DFT results

With HSE06@PBE, we obtain for P2TeO8 (space group Pnnm, no. 58) (initial structure: P21/c) a theoretical energy band gap of 1.59 eV.
In the lab, unstrained KAg3Se2 (C2/m) shows an optical gap of 1.0 eV (roughly, an indirect gap, at an unstated temperature, by UV–vis spectroscopy). With B3LYP, we obtain for KAg3Se2 (space group C2/m, no. 12) (+3% biaxial strain parallel to (010)) a theoretical energy band gap of 1.06 eV.